HfCuGe2 (P4/nmm): theory against experiment

Band gap: calculated: GAM 0.00 eV; AM05 0.00 eV; r2SCAN+rVV10 0.00 eV; HSE06 0.00 eV; r2SCAN 0.00 eV; r2SCAN+SOC 0.00 eV; HISS+SOC 0.00 eV; LDA 0.00 eV; rev-vdW-DF2 0.00 eV; vdW-DF-cx 0.00 eV; MS-B86bl 0.00 eV; PBEsol 0.00 eV; vdW-DF3-opt1 0.00 eV | experiment: 0 eV (a metal, no gap)
Superconducting temperature: calculated: r2SCAN 0.62 K; r2SCAN, by Allen and Dynes formula 0.71 K; PBEsol with spin–orbit coupling, by McMillan's formula 0.48 K; PBEsol with spin–orbit coupling, by Allen and Dynes formula 0.48 K; PBEsol with spin–orbit coupling 0.42 K; r2SCAN, by McMillan's formula 0.7 K | experiment: 0.6 K